According to WC, orthorhombic Ni2PtSi (No. 51) (remark: doubtful: the cell's symmetry or starting geometry may have kept it from a lower structure) has a density of states within about 0.2 eV of the Fermi level of 0.624 states/eV per atom.
At the r2SCAN meta-GGA level, monoclinic Co2FeMnPd6 (No. 11) (fixed MnFeCo2Ni6 cell) shows a net magnetic moment of 1.2 μB per atom.
According to r2SCAN meta-GGA, La2Al2Pb3Ge (P3m1) (+1.6% uniaxial strain along [11-20]) has a computed band gap of 0.0 eV.
According to SCAN+rVV10, orthorhombic S2SeTeZr2 (No. 26) (remark: doubtful: it includes the strain energy of another functional's geometry) has a formation energy of -1.5 eV per atom.
At the r²SCAN+D3(BJ) level, tetragonal CI4 (No. 121) ([110] axis strained uniaxially by -0.8%) shows an energy relative to the unstrained cell of 0.116 meV/atom and a uniaxial stress, positive in tension of -0.093 GPa.
According to GGA-PBEsol, monoclinic O7Sn2Ta2 (No. 12) (biaxially strained by +1% in the (001) plane) has a computed smallest direct gap of 1.851 eV.
At the HSE06+D3(BJ) level, trigonal Mo2S5Se3Ta2 (No. 156) (external pressure of 3 GPa) shows a density of states within about 0.4 eV of the Fermi level of 0.327 states/eV per atom.
According to GGA-PBEsol, rhombohedral Si3Sn4 (No. 160) has a density of states within about 0.4 eV of the Fermi level of 0.134 states/eV per atom.
At the r2SCAN meta-GGA level, monoclinic GaLiSTe (No. 9) (remark: doubtful) shows a mean electron effective mass of 0.53 electron masses.
When Cs2I6Pt (Fm-3m) is measured, the volume is 40.73 Å³/atom (diffraction). According to r2SCAN meta-GGA, cubic Cs2I6Pt (No. 225) has a volume of 43 Å³ per atom.
According to r2SCAN meta-GGA, hematophanite (ClFe3O8Pb4) (external pressure of 3 GPa) has a change in volume of -2.969 %.
According to r²SCAN+D3(BJ), trigonal Pd3SSe4Te (No. 156) has a reflectance at 589 nm of 71.01 %, a refractive index at 589 nm of 2.776, an extinction coefficient at 589 nm of 4.904, a refractive index at 193 nm of 1.470 and an extinction coefficient at 193 nm of 0.932.
At the WC level, tetragonal CaGaPbPt2 (No. 129) shows a volume of 21 Å³ per atom.
At the r2SCAN meta-GGA level, orthorhombic B3Cr2 (No. 63) shows a formation energy of -0.3 eV per atom.
According to PET-OMat-S (machine-learned potential), tetragonal Fe2In3Mn (No. 123) (remark: not the ground state; without LO-TO splitting) has a highest zone-center phonon frequency of 207 cm⁻¹.
According to GGA-PBEsol, ZrTiCo2 (Fm-3m) (remark: without LO-TO splitting) has a highest zone-center phonon frequency of 245 cm⁻¹.
According to HSE06 hybrid DFT, rhombohedral NdRbS2 (No. 166) has a net magnetic moment of 0.8 μB per atom.
At the TM level, C16H12N2O8PtS4 (P-1) (at 2 GPa) shows a mean electron effective mass of 1.12 electron masses.
At the HSEsol level, orthorhombic HgSeTeZn (No. 25) shows a computed smallest direct gap of 0.567 eV.
According to PET-OMat-S (machine-learned potential), cubic Cd3GeTe4 (No. 221) has a volume of 28 Å³ per atom.
According to r2SCAN meta-GGA, tetragonal CuRh4Sb3Sr2 (No. 115) has a volume of 21 Å³ per atom.
According to GGA-PBEsol, Mn6GaGe (P-6m2) has a bulk modulus of 210 GPa.
At the PET-OMat-S (machine-learned potential) level, BaAuSn (P63/mmc) shows a shear modulus (Hill average) of 14.20 GPa, a Young's modulus (Hill average) of 38.01 GPa, a Poisson's ratio (Hill average) of 0.338, a longitudinal speed of sound in a polycrystal of 2.765 km/s, a transverse speed of sound in a polycrystal of 1.368 km/s and an elastic Debye temperature of 142.5 K.
According to r2SCAN meta-GGA, tetragonal AgCo4Ru5 (No. 123) (remark: doubtful) has a net magnetic moment of 0.8 μB per atom.
At the GGA-PBEsol level, orthorhombic Cu4MnPd3 (No. 71) shows a formation energy of -0.1 eV per atom.
At the vdW-DF-C09 level, orthorhombic Al3CoNb2 (No. 65) shows a density of states within about 0.2 eV of the Fermi level of 0.682 states/eV per atom, a spin polarisation near the Fermi level of -20.83 % and a largest spin moment on one atom of 0.456 μB.
At the vdW-DF level, orthorhombic Se5Sn4Te3Zn4 (No. 35) (ordered Cmm2 structure with 42% unlike-atom pairs) shows a computed band gap of 0.0 eV.
At the EAM (force field) level, rhombohedral AgPt7 (No. 166) shows a volume of 15 Å³ per atom.
According to GGA-PBEsol, cubic As2Ir2O7 (No. 227) has a reflectance at 589 nm of 19.48 %, an extinction coefficient at 589 nm of 0.897 and a refractive index at 193 nm of 1.919.
At the HSE06 hybrid DFT level, trigonal BaO8Se2Sr (No. 164) shows a mean electron effective mass of 0.50 electron masses.
According to GGA-PBEsol, trigonal AlMoN4Ru2 (No. 156) (fixed CrRu2MoN4 cell) has a density of states within about 0.2 eV of the Fermi level of 0.588 states/eV per atom.
In experiments on Sr2Nb2O7 (Cmc21), the band gap is 4.1 eV ((110) layered perovskite). At the GW (G0W0 from r²SCAN) level, Sr2Nb2O7 (Cmc21) shows a computed smallest direct gap of 4.620 eV.